Computed values

Calculations on orthorhombic CsCdAuS$_{2}$ (Cmme) with PBE0 yield a computed E$_{g}$^dir of 4.18 eV.

Calculations on orthorhombic Cs$_{4}$Ge(P$_{2}$Se$_{6}$)$_{2}$ (Pca2$_{1}$) with rev-vdW-DF2 yield a computed E$_{g}$^dir of 1.07 eV.

With PBE+D3, we obtain for zinc-blende mercury telluride an ω$_{TO}$(Γ) of 108 cm^-1. Experiment gives it a zone-centre TO phonon of 119 cm⁻¹ (zincblende, 77 K).

Calculations on half-Heusler TiNiSb with RPBE yield a computed bandgap energy of 0.00 eV.

Calculations on cubic calcium fluoride (CaF$_{2}$) (Fm-3m) with r2SCAN yield an enthalpy of formation of -4.26 eV atom⁻¹. Experimentally, it has a formation enthalpy of -1228 kJ/mol (quoted from a thermochemical compilation).

Calculations on hexagonal beryllium aluminum silicate (Be$_{3}$Al$_{2}$Si$_{6}$O$_{18}$) (P6/mcc) with MS2 yield a cell volume per atom of 11.7 Å³ per atom. Measurements on Be3Al2Si6O18 (P6/mcc) find a volume of 11.63 Å³/atom (diffraction).

With vdW-DF2, we obtain for monoclinic thallium gallium diselenide a cell length a of 11.318 Å, a lattice parameter b of 11.287 Å, a lattice constant c of 16.355 Å and a crystallographic angle β of 100.34 °. As measured, it has a = 10.772, b = 10.771, c = 15.636 Å (monoclinic layered, literature crystal structure, on the paper's own axes).

With LC-ωPBE, we obtain for monoclinic NaSb (P2$_{1}$/c) (using the r2SCAN-rVV10 relaxed structure) a computed E$_{g}$^dir of 5.13 eV. Experiment gives it a band gap of 0.82 eV.

With TASK, we obtain for B3KO9Zn4 (No. 13) (based on the r2SCAN crystal structure) a computed E$_{g}$^dir of 4.91 eV.

With HSE06 with spin-orbit coupling, we obtain for chalcostibite CuSbS2 (Pnma) (on the r2SCAN+rVV10 structure) a computed bandgap energy of 1.60 eV. Measurements on CuSbS2 (Pnma) find a band gap of 1.5 eV (direct, p-type).

With revPBE+D3, we obtain for calciotantite (CaTa$_{4}$O$_{11}$) a cell volume per atom of 13.0 Å³ per atom. Measurements on it find a volume of 12.84 Å³/atom (diffraction).

Calculations on TiCoSn (F-43m) with vdW-DF2 yield a spin contribution to the Ti magnetic moment of 0.28 μB and a spin contribution to the Co magnetic moment of 0.35 μB.